{"formula": "ordered Sc2MnFeSi1.5Ge0.5", "sg": "#6", "case": "superlattice, 4/4 stacking", "xc": "PBEsol", "energy of formation [eV/atom]": -0.66}
{"formula": "zinc-blende InN", "xc": "r2SCAN", "bulk modulus [GPa]": 140, "experiment": "InN (wurtzite, P63mc): bulk modulus = 140 GPa (300 K, adiabatic, derived from measured elastic constants)"}
{"formula": "cubic perovskite SrNbO3", "sg": "#221", "xc": "HSE06", "density of states within about 0.4 eV of the Fermi level [states/eV per atom]": 0.210}
{"formula": "Ti6CN2", "sg": "#162", "xc": "MACE-MPA-0 (machine-learned potential)", "energy of formation [eV/atom]": -1.12}
{"formula": "ScRuGa", "sg": "#74", "xc": "PBEsol", "energy of formation [eV/atom]": -0.60}
{"formula": "IrSnPb", "sg": "P4/nmm", "case": "1 + 1 superlattice", "xc": "mBEEF", "reflectance at 589 nm [%]": 57.59, "refractive index at 589 nm": 2.802, "extinction coefficient at 589 nm": 3.460, "refractive index at 193 nm": 1.370, "extinction coefficient at 193 nm": 2.403}
{"formula": "RuPt4Au", "sg": "#38", "xc": "r2SCAN", "density of states within about 0.4 eV of the Fermi level [states/eV per atom]": 1.322}
{"formula": "Nb2NiPtGe2", "sg": "#26", "case": "superlattice, 1/1 stacking", "xc": "PBEsol", "energy of formation [eV/atom]": -0.59}
{"formula": "ordered Ta0.5Nb0.5MnNi2", "sg": "#123", "case": "superlattice, 1/1 stacking", "xc": "PET-OMat-S (machine-learned potential)", "energy of formation [eV/atom]": -0.18}
{"formula": "SrCaAgMg", "sg": "#6", "case": "superlattice, 1/1 stacking", "xc": "r2SCAN+D3(BJ)", "density of states within about 0.4 eV of the Fermi level [states/eV per atom]": 0.717}
{"formula": "RbAlP", "sg": "#12", "xc": "PBEsol", "volume [Å³/atom]": 25.2}
{"formula": "ordered InAs0.5P0.5", "sg": "#123", "case": "superlattice, 1/1 stacking", "xc": "r2SCAN", "density [g/cm³]": 6.356, "mean distance to the nearest neighbour [Å]": 2.792, "lattice constant a [Å]": 3.949, "lattice constant c [Å]": 5.621, "mean distance from P to its 6 nearest neighbours [Å]": 2.798, "mean distance from As to its 6 nearest neighbours [Å]": 2.798}
{"formula": "Fe2NiAl", "sg": "#216", "xc": "PET-OMat-S (machine-learned potential)", "shear modulus (Hill average) [GPa]": 84.34, "Young's modulus (Hill average) [GPa]": 216.6, "elastic constant C11 [GPa]": 223.4, "elastic constant C12 [GPa]": 138.9, "elastic constant C44 [GPa]": 133.6, "highest zone-centre vibration of the computed cell [cm⁻¹]": 339.1}
{"formula": "ordered Na0.5Li0.5BC", "sg": "#187", "case": "superlattice, 2/2 stacking", "xc": "PBEsol", "bulk modulus [GPa]": 148}
{"formula": "ScCu2Ag2Sn", "sg": "P-4m2", "case": "2 + 2 superlattice", "xc": "r2SCAN", "density [g/cm³]": 8.112, "mean distance to the nearest neighbour [Å]": 2.678, "lattice constant a [Å]": 5.125, "lattice constant c [Å]": 7.895, "mean distance from Cu to its 6 nearest neighbours [Å]": 2.588, "mean distance from Ag to its 6 nearest neighbours [Å]": 2.696}
{"formula": "LiAuSe", "sg": "Cmcm", "xc": "r2SCAN", "energy of formation [eV/atom]": -0.71}
{"formula": "Mo2IrPt5", "sg": "#38", "xc": "TASK", "density of states within about 0.4 eV of the Fermi level [states/eV per atom]": 0.793}
{"formula": "Rb2CuAuC4", "sg": "#123", "case": "superlattice, 1/1 stacking", "xc": "AM05", "bulk modulus [GPa]": 32}
{"formula": "ZrPd2Ga", "sg": "#194", "xc": "r2SCAN", "energy of formation [eV/atom]": -0.80}
{"formula": "CuPtAl3", "sg": "#13", "case": "superlattice, 2/2 stacking", "xc": "HSE06", "volume [Å³/atom]": 15.5}
{"formula": "KAuAl2O4", "sg": "#187", "case": "superlattice, 1/1 stacking", "xc": "PBEsol", "mean electron mass [m_e]": 0.73}
{"formula": "AlAg", "sg": "#187", "case": "superlattice, 1/1 stacking", "xc": "PBEsol", "volume [Å³/atom]": 16.2, "experiment": "AlAg (R-3m): volume = 17.18 Å³/atom (diffraction)"}
{"formula": "CoNi", "sg": "#129", "xc": "mBEEF", "volume [Å³/atom]": 10.6}
{"formula": "TaPd2Ni", "sg": "#139", "xc": "EAM (force field)", "remark": "doubtful: it relaxed to a cell whose proportions differ from the given one's by over 8%", "shear modulus (Hill average) [GPa]": 35.98, "Young's modulus (Hill average) [GPa]": 102.2, "elastic constant C11 [GPa]": 258.0, "elastic constant C12 [GPa]": 254.0, "elastic constant C13 [GPa]": 165.2, "elastic constant C33 [GPa]": 252.4}
{"formula": "DyAsO4", "sg": "#141", "xc": "PBEsol+U", "net moment [μB/atom]": 0.83}
{"formula": "HfNi2Si2", "sg": "#139", "xc": "WC", "remark": "doubtful: it includes the strain energy of another functional's geometry", "energy of formation [eV/atom]": -0.81}
{"formula": "RbHSO3", "sg": "#2", "xc": "r2SCAN", "remark": "doubtful", "hole mass (harmonic mean over directions) [m_e]": 4.324}
{"formula": "CsRbCaMgSb2", "sg": "#25", "case": "superlattice, 1/1 stacking", "xc": "LDA", "mean electron mass [m_e]": 0.15}
{"formula": "Al2SeSBr2", "sg": "#6", "xc": "G0W0+BSE", "reflectance at 589 nm [%]": 12.16, "refractive index at 589 nm": 2.071}
{"formula": "GdLuCu2Si2", "sg": "#164", "case": "superlattice, 1/1 stacking", "xc": "SOGGA", "calculated band gap [eV]": 0.00}
{"formula": "Ti2CoRhCu2", "sg": "#12", "case": "superlattice, 2/2 stacking", "xc": "r2SCAN", "volume [Å³/atom]": 13.1}
{"formula": "MgFePd2", "sg": "Pmmm", "xc": "LDA", "remark": "not the ground state", "volume [Å³/atom]": 13.9}